Q: What does r2SCAN meta-GGA give for β′-Cu₄Ti ((001) plane strained biaxially by +3%)?
A: The density of states within about 0.2 eV of the Fermi level is 0.455 states/eV per atom, the energy relative to the unstrained cell is 4.740 meV/atom and the mean in-plane stress, positive in tension is 1.849 GPa.

Q: What does r2SCAN meta-GGA give for bcc Sn in Im-3m, no. 229 (under 1.5 GPa)?
A: The density of states within about 0.2 eV of the Fermi level is 0.540 states/eV per atom and the mean Fermi velocity is 15.81 10⁵ m/s.

Q: What does r2SCAN meta-GGA give for Ni₂Cu₂RhTi in Imm2, no. 44?
A: The density of states within about 0.2 eV of the Fermi level is 0.764 states/eV per atom, the shear modulus (Hill average) is 88.50 GPa, the Young's modulus (Hill average) is 232.1 GPa, the Poisson's ratio (Hill average) is 0.311, the longitudinal speed of sound in a polycrystal is 5.986 km/s and the transverse speed of sound in a polycrystal is 3.132 km/s.

Task: estimate the rev-vdW-DF2 result for Al₄CuPt₂ in C2/m, no. 12 (lattice parameters set to Ni₂CuAl₄ values).
Answer: density of states within about 0.2 eV of the Fermi level 0.277 states/eV per atom

Q: What does r2SCAN meta-GGA give for VNdO₃ in Pm-3m, no. 221?
A: The density of states within about 0.2 eV of the Fermi level is 1.549 states/eV per atom and the spin polarisation near the Fermi level is 99.99 %.

Q: What does HSE06 hybrid DFT give for Al₄CuCo₃ in P3m1, no. 156?
A: The density of states within about 0.2 eV of the Fermi level is 0.256 states/eV per atom, the spin polarisation near the Fermi level is 21.01 % and the largest spin moment on one atom is 2.026 μB.

Q: What does r2SCAN meta-GGA give for CuFr₂Cl₅ in P4/mmm, no. 123 ((001) plane strained biaxially by -0.75%)?
A: The density of states within about 0.2 eV of the Fermi level is 0.350 states/eV per atom, the spin polarisation near the Fermi level is 60.26 %, the energy relative to the unstrained cell is 0.437 meV/atom and the mean in-plane stress, positive in tension is -0.120 GPa.

Task: estimate the HSE12 result for As₂O₂Te in I4/mmm, no. 139.
Answer: density of states within about 0.2 eV of the Fermi level 0.100 states/eV per atom

Q: What does optPBE-vdW give for Pt4Rh in I4/m (on the lattice of Co4Rh)?
A: The density of states within about 0.2 eV of the Fermi level is 1.303 states/eV per atom.

Q: What does WC give for Al₂Sr₆O in Fm-3m, no. 225 (lattice parameters set to Sr₆In₂O values)?
A: The density of states within about 0.2 eV of the Fermi level is 1.232 states/eV per atom.

Q: What does mTASK give for Ru₃Cr₅ in Cmmm, no. 65 (lattice parameters set to Cr₅Fe₃ values)?
A: The density of states within about 0.2 eV of the Fermi level is 0.896 states/eV per atom.

Task: estimate the DFT (PBEsol) result for NbS in P-6m2, no. 187 (+2% (10-10) biaxial strain, out-of-plane dimension fixed).
Answer: density of states within about 0.2 eV of the Fermi level 0.637 states/eV per atom, mean Fermi velocity 5.630 10⁵ m/s, energy relative to the unstrained cell 17.50 meV/atom and mean in-plane stress, positive in tension 8.877 GPa

Q: What does DFT (PBEsol) give for VHfAl₂N₄ in R3m, no. 160 (lattice parameters set to Cr₂HfVN₄ values)?
A: The density of states within about 0.2 eV of the Fermi level is 0.233 states/eV per atom.

Task: estimate the r2SCAN meta-GGA result for epsilon-Mn₄N.
Answer: density of states within about 0.2 eV of the Fermi level 0.852 states/eV per atom, spin polarisation near the Fermi level -63.84 %, shear modulus (Hill average) 53.50 GPa, Young's modulus (Hill average) 138.6 GPa, elastic constant C11 163.7 GPa and elastic constant C12 87.46 GPa

Task: estimate the DFT-LDA result for Os₂LaGe₂ in I4/mmm, no. 139.
Answer: density of states within about 0.2 eV of the Fermi level 0.520 states/eV per atom

Task: estimate the HSE06 hybrid DFT result for TaHfSeTe₃ in Pm, no. 6 ((001) plane strained biaxially by +1%).
Answer: density of states within about 0.2 eV of the Fermi level 0.365 states/eV per atom

Task: estimate the HSE06 hybrid DFT result for Ru₂La₂MgLiSi₄ in C222, no. 21.
Answer: density of states within about 0.2 eV of the Fermi level 0.537 states/eV per atom

Task: estimate the r2SCAN-L result for Ru₄AgNi₂ in Imm2, no. 44.
Answer: density of states within about 0.2 eV of the Fermi level 0.988 states/eV per atom

Q: What does HSE12s give for MnGe in Pm-3m, no. 221?
A: The density of states within about 0.2 eV of the Fermi level is 0.365 states/eV per atom, the spin polarisation near the Fermi level is -27.04 % and the largest spin moment on one atom is 4.352 μB.
In the lab, MnGe (B20 cubic, P213) shows an ordered moment of 1.83 μB (for Mn, 10 K, neutron powder diffraction).

Q: What does r2SCAN meta-GGA give for V2WCr2 in R-3m?
A: The density of states within about 0.2 eV of the Fermi level is 0.558 states/eV per atom.

Q: What does r2SCAN meta-GGA give for cubic Laves phase Al₂U?
A: The density of states within about 0.2 eV of the Fermi level is 1.422 states/eV per atom, the spin polarisation near the Fermi level is 58.61 % and the largest spin moment on one atom is 2.422 μB.

Task: estimate the DFT-LDA result for Pt₂S₃Te in P3m1, no. 156 (remark: doubtful: it relaxed to a cell whose proportions differ from the given one's by over 8%).
Answer: density of states within about 0.2 eV of the Fermi level 0.278 states/eV per atom

Q: What does DFT (PBEsol) give for InAu₆Sb in Pmm2, no. 25 (uniaxial strain ε = +1.5% along [100]) (remark: doubtful: the k-mesh, or the interpolation on it, may be too coarse)?
A: The density of states within about 0.2 eV of the Fermi level is 0.301 states/eV per atom.

Q: What does rSCAN give for Zr2HgGa in P4/mmm (on the lattice of Zr2HgAl)?
A: The density of states within about 0.2 eV of the Fermi level is 0.691 states/eV per atom and the mean Fermi velocity is 4.340 10⁵ m/s.

Task: estimate the r2SCAN meta-GGA result for NbSc₂B₆ in P6/mmm, no. 191 (+1.8% shear, axes [11-20] and [1-100]).
Answer: density of states within about 0.2 eV of the Fermi level 0.176 states/eV per atom, energy relative to the unstrained cell 2.575 meV/atom and shear stress 4.788 GPa

Task: estimate the WC result for Sc₂SbS in R-3m, no. 166 (lattice parameters set to Sc₂BiS values).
Answer: density of states within about 0.2 eV of the Fermi level 0.501 states/eV per atom and mean Fermi velocity 4.442 10⁵ m/s

Q: What does r2SCAN meta-GGA give for NbNi4 in R-3m?
A: The density of states within about 0.2 eV of the Fermi level is 1.164 states/eV per atom, the spin polarisation near the Fermi level is -58.95 %, the shear modulus (Hill average) is 52.45 GPa, the Young's modulus (Hill average) is 144.0 GPa, the elastic constant C11 is 263.1 GPa and the elastic constant C12 is 177.9 GPa.

Task: estimate the r2SCAN meta-GGA result for AlB₂N₂Sb in P3m1, no. 156 (lattice parameters set to AlB₂N₂As values).
Answer: density of states within about 0.2 eV of the Fermi level 0.142 states/eV per atom

Q: What does HISS give for CoCu8 in I4/mmm?
A: The density of states within about 0.2 eV of the Fermi level is 0.231 states/eV per atom, the spin polarisation near the Fermi level is -5.86 % and the largest spin moment on one atom is 1.942 μB.

Task: estimate the MS-B86bl result for CrV₂C₂ in Cmc2₁, no. 36.
Answer: density of states within about 0.2 eV of the Fermi level 0.644 states/eV per atom

Task: estimate the HSE12 result for Hf2O3 in C2/m.
Answer: density of states within about 0.2 eV of the Fermi level 0.223 states/eV per atom

Q: What does HSE06 hybrid DFT give for InSnSb in F-43m?
A: The density of states within about 0.2 eV of the Fermi level is 0.598 states/eV per atom and the mean Fermi velocity is 10.53 10⁵ m/s.